LDA run on ordered YP0.25Sb0.75 (Cmmm, #65) (remark: without LO-TO splitting) finished: highest optical phonon frequency at Γ = 242 cm-1
N12 run on RhSn2 (Fm-3m, #225), (001) plane strained biaxially by +2%, remaining dimensions unchanged (remark: without LO-TO splitting) finished: highest optical phonon frequency at Γ = 149 cm-1
r²SCAN run on ilmenite-type ZnGeO3 (R-3), +2.4% biaxial strain in the (0001) plane (remark: without LO-TO splitting) finished: highest optical phonon frequency at Γ = 681 cm-1
GGA-PBEsol run on CaNi4O8 (R-3m, #166), -0.5% [0001] uniaxial strain (remark: without LO-TO splitting) finished: highest optical phonon frequency at Γ = 608 cm-1
r²SCAN run on yttrium oxytelluride (I4/mmm, #139), P = 5 GPa (remark: without LO-TO splitting) finished: highest optical phonon frequency at Γ = 544 cm-1
CHGNet 0.3.0 (machine-learned potential) run on delafossite PdCoO2 (remark: without LO-TO splitting) finished: highest optical phonon frequency at Γ = 470 cm-1 [experiment: highest zone-centre phonon = 730 cm⁻¹ (delafossite, single crystal)]
r²SCAN+D4 run on ZnInGaTe4 (I-4, #82) (remark: without LO-TO splitting) finished: highest optical phonon frequency at Γ = 221 cm-1
PET-OMAD-S (machine-learned potential) run on zirconium(IV) oxide (P42/nmc, #137), P = 20 GPa (remark: without LO-TO splitting) finished: highest optical phonon frequency at Γ = 719 cm-1 [experiment: ZrO2 (tetragonal, P42/nmc) at ambient pressure: highest zone-centre phonon = 648 cm⁻¹ (powder, Raman spectroscopy)]
SevenNet-0 (machine-learned potential) run on SrMgO2 (P3121, #152), at the lattice parameters of BaMgO2 (remark: without LO-TO splitting) finished: highest optical phonon frequency at Γ = 523 cm-1
GGA-PBEsol run on burnt lime, P = 8 GPa (remark: without LO-TO splitting) finished: highest optical phonon frequency at Γ = 320 cm-1 [experiment: CaO (Fm-3m) at ambient pressure: highest zone-centre phonon = 295 cm⁻¹ (infrared dielectric response)]
GGA-PBEsol run on YTiRuAg (P4mm, #99) (remark: without LO-TO splitting) finished: highest optical phonon frequency at Γ = 272 cm-1
HSE06 run on NiAu2Zn3 (P4/mmm, #123) (remark: without LO-TO splitting) finished: highest optical phonon frequency at Γ = 202 cm-1
PET-MAD-S 1.6 (machine-learned potential) run on TaTi2Al4 (I4/mmm, #139) (remark: without LO-TO splitting) finished: highest optical phonon frequency at Γ = 459 cm-1
r²SCAN run on KBiTi2O6 (P4mm, #99) (remark: without LO-TO splitting) finished: highest optical phonon frequency at Γ = 771 cm-1
GGA-PBEsol run on Ti3TaGa2N2 (P3m1, #156) (remark: without LO-TO splitting) finished: highest optical phonon frequency at Γ = 610 cm-1
r²SCAN run on NH4At (Imm2, #44) (remark: without LO-TO splitting) finished: highest optical phonon frequency at Γ = 3417 cm-1
MACE-MPA-0 (machine-learned potential) run on Ba2ScTaO6 (P4/mmm, #123) (remark: without LO-TO splitting) finished: highest optical phonon frequency at Γ = 748 cm-1
r²SCAN run on PbSn (R-3m, #166), -2% [1-100] uniaxial strain (remark: without LO-TO splitting) finished: highest optical phonon frequency at Γ = 163 cm-1
GGA-PBEsol run on LaInGe (P3m1) (remark: without LO-TO splitting) finished: highest optical phonon frequency at Γ = 195 cm-1
rVV10 run on OsTlOCl4 (C2/m, #12), +2% isotropic strain within the (100) plane (remark: without LO-TO splitting) finished: highest optical phonon frequency at Γ = 612 cm-1
GGA-PBEsol run on KLiBe2Sb2 (P-3m1, #164) (remark: without LO-TO splitting) finished: highest optical phonon frequency at Γ = 468 cm-1
Stillinger-Weber (force field) run on HgZn3STe3 (P3m1), +2.4% biaxial strain in the (10-10) plane (remark: without LO-TO splitting) finished: highest optical phonon frequency at Γ = 396 cm-1
PET-OMAD-S (machine-learned potential) run on Pb2MgSe3 (P-3m1, #164) (remark: without LO-TO splitting) finished: highest optical phonon frequency at Γ = 226 cm-1
r²SCAN run on KLuO2 (P63/mmc, #194), at the lattice parameters of KYO2 (remark: without LO-TO splitting) finished: highest optical phonon frequency at Γ = 482 cm-1
PET-OMat-S (machine-learned potential) run on Ca2Rh3Ni (R-3m, #166), -1% [1-100] uniaxial strain (remark: without LO-TO splitting) finished: highest optical phonon frequency at Γ = 255 cm-1
MACE-MPA-0+D3(BJ) (machine-learned potential) run on Sr2ZnO3 (Pnma, #62) (remark: without LO-TO splitting) finished: highest optical phonon frequency at Γ = 491 cm-1
GGA-PBEsol run on Ag2In2SeS3 (C2, #5), +0.5% isotropic strain within the (001) plane (remark: without LO-TO splitting) finished: highest optical phonon frequency at Γ = 306 cm-1
GGA-PBEsol run on Sc4AsSb2Bi (P2/m, #10), -2.4% isotropic strain within the (001) plane (remark: without LO-TO splitting) finished: highest optical phonon frequency at Γ = 266 cm-1
GGA-PBEsol run on manganese(II) metasilicate (R-3, #148), +0.8% isotropic strain within the (0001) plane (remark: without LO-TO splitting) finished: highest optical phonon frequency at Γ = 754 cm-1
PET-OMat-S (machine-learned potential) run on HfTiV4 (F-43m) (remark: without LO-TO splitting) finished: highest optical phonon frequency at Γ = 283 cm-1
GGA-PBEsol run on SrRuP (P4/nmm, #129), -1.6% isotropic strain within the (001) plane (remark: without LO-TO splitting) finished: highest optical phonon frequency at Γ = 378 cm-1
PET-OMat-S+D3(BJ) (machine-learned potential) run on CaMg2NP (P4/mmm, #123) (remark: without LO-TO splitting) finished: highest optical phonon frequency at Γ = 581 cm-1